Computed values

Calculations on a nanosheet of PbSeO3 (in-plane ε_xx = ε_yy = +1.5%) with WC yield an electron band mass of 1.02 mₑ.
With HSE06@PBE, we obtain for β-Si3N4 (#176) (4 GPa) a calculated lowest direct band-gap energy E_dir of 6.029 eV. In experiments on Si3N4 (c (cubic), Fd-3m) at ambient pressure, the band gap is 4.8 eV.
With DFT (PBEsol), we obtain for a sheet of Sb2S3 (+2.25% biaxial strain in its plane) a mean nearest-neighbour distance of 2.502 Å, a z_max − z_min of the atomic positions of 4.752 Å, a shortest Sb–X distance (X in the first shell) of 2.423 Å and a longest Sb bond length in the first coordination shell of 2.904 Å.
With r2SCAN meta-GGA, we obtain for MgAuGa (P-62m) (+2% biaxial strain in the (11-20) plane, other dimensions held) a mean nearest-neighbour distance of 2.732 Å, a shortest Mg–X distance (X in the first shell) of 2.817 Å and a longest Mg bond length in the first coordination shell of 3.453 Å.
Calculations on ordered Hg3Sb1.5As0.5 (#166) (lattice fixed to that of Cd6Sb3As) with r2SCAN meta-GGA yield a mean nearest-neighbour distance of 2.808 Å and a mean distance between the mercury site and the 8 closest atoms of 3.118 Å.
Calculations on PbZnS2 (#166) with DFT (PBEsol) yield a shear modulus (VRH average) of 23.74 GPa, a modulus of elasticity (Hill average) of 64.53 GPa, a single-crystal elastic constant C11 of 99.57 GPa, a single-crystal elastic constant C12 of 65.66 GPa, a single-crystal elastic constant C13 of 58.88 GPa and a single-crystal elastic constant C33 of 123.7 GPa.
Calculations on ordered Cs0.2K0.8 (#12) (lattice fixed to that of CsRb4) with r2SCAN meta-GGA yield a calculated E_gap of 0.00 eV.
With DFT-LDA, we obtain for HfCl4 (#13) an atomic volume of 24.1 A^3/atom. Measurements on it find a volume of 27.35 Å³/atom (diffraction).